Simulation summary

At the DFT (r2SCAN) level, platinum at the germanium position (site 2 of 2) in germanium(IV) sulfide (Fdd2) (1 in 12) shows a substitution energy E_sub of 2.37 eV. At the OFR2 level, a neutral Hf vacancy in Hf2GeAs3 (P-4m2) (24-atom cell) (remark: doubtful: the average over energy may be far from the value at the Fermi level itself, and can even change the other way) shows a density of states N(E) averaged over approximately EF ± 0.4 eV of 0.376 states/eV per atom. According to hybrid DFT (HSE06), an isolated sheet of Ga4TeSeS2 (remark: doubtful) has a valence band maximum below the vacuum level of 5.84 eV. At the hybrid DFT (HSE06) level, a neutral vacant ruthenium site (site 2 of 8) in ordered W0.75Mo0.25Ru3 (Pmm2) (32-atom cell, from the pure elements) (remark: doubtful: it includes the strain energy of another functional's geometry) shows an energy of formation of 3.03 eV. At the DFT (r2SCAN) level, RhAsS(001) surface (P213) (5.8 Å film) shows an electron affinity χ of 4.67 eV. According to rVV10, intermetallic HgBi2(10-10) surface (P-3m1) (3.9 Å film) has a calculated band gap of 0.00 eV. According to rSCAN, a neutral C interstitial in NbWAl6 (C2/m) (24-atom cell, from the pure elements) (remark: doubtful: it includes the strain energy of another functional's geometry) has an energy of formation of 1.93 eV. At the PET-OMat-S (machine-learned potential) level, neutral antisite aluminum on the iron sublattice in intermetallic NbMnFeAl (F-43m) (32-atom cell, from the pure elements) shows an energy of formation of 0.39 eV. At the r2SCAN+rVV10 level, rhenium at the tantalum position (site 2 of 2) in 6R-tantalum(IV) selenide (1 in 8) shows a density of states N(E) averaged over approximately EF ± 0.4 eV of 0.344 states/eV per atom. According to DFT-PBEsol, copper at the cobalt position (6-fold site) in intermetallic YCo5 (P6/mmm) (6.67% Cu) has a lattice constant a of 4.835 angstrom, a lattice constant c of 3.902 angstrom, a mean dopant-site bond length (CN = 6) of 2.414 angstrom and a volume change per atom of 0.423 %. According to WC, intermetallic Ta5Cr(010) surface (Cmmm) (13.6 Å film) has a calculated band gap of 0.00 eV. According to DFT (r2SCAN), a neutral vacant tin site (next to 9 Mg and 3 Sn) in intermetallic Mg4Sn3 (Immm) (35-atom cell) has an average outward breathing displacement of the defect's nearest neighbours of -0.058 angstrom and a maximum host-atom displacement of 0.213 angstrom. At the BEEF-vdW level, a neutral vacant zirconium site in ordered Zr0.2Ti0.8Fe (P4/mmm) (40-atom cell, from the pure elements) (remark: doubtful: it includes the strain energy of another functional's geometry) shows an energy of formation of 2.75 eV. At the WC level, intermetallic AgSn2Bi(001) surface (P21/m) (11.1 Å film) shows a surface energy per unit area of 0.48 J/m². At the DFT (r2SCAN) level, Fe2Y2CSi2 (C2/m) shows a lattice constant a of 10.53 angstrom, a b-axis lattice constant of 3.914 angstrom, a lattice constant c of 6.733 angstrom, a density ρ of 5.546 g/cm3, an avg. NN distance rNN of 2.140 angstrom and a cell angle beta (conventional cell) of 129.5 degrees. At the GAM level, a neutral vacant titanium site (14-fold site) in intermetallic Ti3Co (Cmcm) (24-atom cell, Co-rich) (remark: doubtful: it includes the strain energy of another functional's geometry) shows an energy of formation of 3.48 eV. When undoped BaSi2 (orthorhombic BaSi2 type, Pnma) is measured, the band gap is 1.3 eV (300 K, indirect). At the hybrid DFT (HSE06) level, selenium at the silicon position (site 3 of 3) in orthorhombic barium silicide (1 in 16) shows a calculated largest energy gap near the Fermi level of 0.946 eV and a calculated occupied-unoccupied gap of 0.946 eV. At the DFT (r2SCAN) level, palladium at the iridium position in intermetallic Y2IrRh (Fm-3m) (1 in 8) shows a density of states N(E) averaged over approximately EF ± 0.4 eV of 0.399 states/eV per atom. At the DFT-PBEsol level, rhenium at the silver position in L12 AgPt3 (1 in 8) shows a density of states N(E) averaged over approximately EF ± 0.4 eV of 0.914 states/eV per atom. According to MS1, HfRu3C (hafnium ruthenium carbide) (R-3m) has a calculated band gap of 0.00 eV. At the DFT (r2SCAN) level, CaMgLa4S6 (calcium magnesium lanthanum sulfide) (P2/m) shows a lattice constant a of 7.046 angstrom, a b-axis lattice constant of 4.052 angstrom, a lattice constant c of 10.06 angstrom, a density ρ of 4.697 g/cm3, an avg. NN distance rNN of 2.804 angstrom and a cell angle beta (conventional cell) of 90.04 degrees. At the DFT-PBEsol level, Sr2PbSnO6 (P21/c) shows a harmonic average of the effective mass of holes over crystal directions of 2.209 m_e, a Voigt–Reuss–Hill shear modulus of 63.68 GPa, a modulus of elasticity (Hill average) of 164.7 GPa, a polycrystalline Poisson's ratio ν (Hill average) of 0.293 and a longitudinal wave velocity of the polycrystalline aggregate of 5.532 km s⁻¹. According to hybrid DFT (HSE06), phosphorus at the oxygen position in silver metaborate (I-42d) (1 in 16) has a calculated largest energy gap near the Fermi level of 1.230 eV, a calculated occupied-unoccupied gap of 0.553 eV, a total magnetization of the cell of 1 μB and a maximum spin magnetic moment on a single atom of 0.176 μB. According to DFT-PBEsol, W substituting for Nb in Zr2Ti2NbN5 (R-3m) (1 in 4) has a substitution energy E_sub of 2.27 eV. At the PET-OMAD-S (machine-learned potential) level, a neutral single vacancy in hcp barium metal (36-atom cell, from the pure elements) shows an energy of formation of 0.86 eV. Experimentally, SrTiO3 (Pm-3m) has a band gap of 3.22 eV (ellipsometry). According to hybrid DFT (HSE06), strontium titanium oxide (P21/m) has a calculated band gap of 5.76 eV. According to LAK, Hf3TaO (R-3m) has a density of states N(E) averaged over approximately EF ± 0.4 eV of 0.459 states/eV per atom. In experiments on BiMnS2Cl (Pnma), the volume is 22.68 Å³/atom (diffraction). According to hybrid DFT (HSE06), BiMnS2Cl (Pnma) (remark: not the ground state) has an average volume per atom of 23.1 Å3/atom. According to DFT-PBEsol, aluminum at the germanium position (4-fold site) in Sr2ScIr4Ge3 (strontium scandium iridium germanide) (P-4m2) (1 in 12) has a substitution energy E_sub of -0.26 eV. At the DFT (r2SCAN) level, a neutral interstitial hydrogen atom in Cd4MgSeTe4 (Cm) (30-atom cell) (remark: doubtful: the moment doesn't fit the electron count, so bands are partly filled on this k-mesh) shows a total magnetization of the cell of 0.889 μB and a maximum spin magnetic moment on a single atom of 0.096 μB. According to DFT (r2SCAN), the (10-11) surface of TiIr3 (P63/mmc) (9.6 Å film) has a work function φ of 4.69 eV. At the DFT-PBEsol level, the (11-20) face of CsAcS2 (cesium actinium sulfide) (R-3m) (4.4 Å film) shows an electron affinity χ of 1.77 eV.